Formula  Symmetry  System  experiment  Functional  Remark  top zone-centre optical mode [cm-1]
B2 iron monosilicide  -  -  FeSi (cubic B20, P213): highest zone-centre phonon = 454 cm⁻¹ (single crystal, 4 K, far-infrared reflectivity)  PET-OMat-S (machine-learned potential)  without LO-TO splitting  315
K1 Li1 Te1  P4/nmm, #129  biaxial ε_∥ = -1.5%, (001) plane  -  PBEsol  without LO-TO splitting  340
cobalt aluminide (CoAl)  P-6m2, #187  -  -  PBE  without LO-TO splitting  384
Zr2Cd  I4/mmm  -  -  MACE-MPA-0 (machine-learned potential)  without LO-TO splitting  170
Hf1 N4 Nb2 W1  Pmm2, #25  -  -  PET-MAD-S 1.6 (machine-learned potential)  without LO-TO splitting  666
ReO3-type tungsten(VI) oxide  -  in the ReO3 lattice  -  PET-MAD-S 1.6 (machine-learned potential)  without LO-TO splitting  618
Cd3ZnS4  P3m1  on the lattice of Cd3ZnSe4  -  PBE  without LO-TO splitting  258
1T-TiSe2  P-3m1  -  -  PBE+D3(BJ)  without LO-TO splitting  313
thallium bismuth sulfide (TlBiS2)  R-3m, #166  -  -  revPBE  without LO-TO splitting  230
NaLi3H8N4  C2  at 1.5 GPa  -  PET-MAD-S 1.6+D3(BJ) (machine-learned potential)  without LO-TO splitting  3505
Ag1 Co1  P6_3/mmc, #194  -  -  PBEsol  without LO-TO splitting  233
Al1 B1 Sb2  -  ultrathin sheet  -  PBE+D3  without LO-TO splitting  659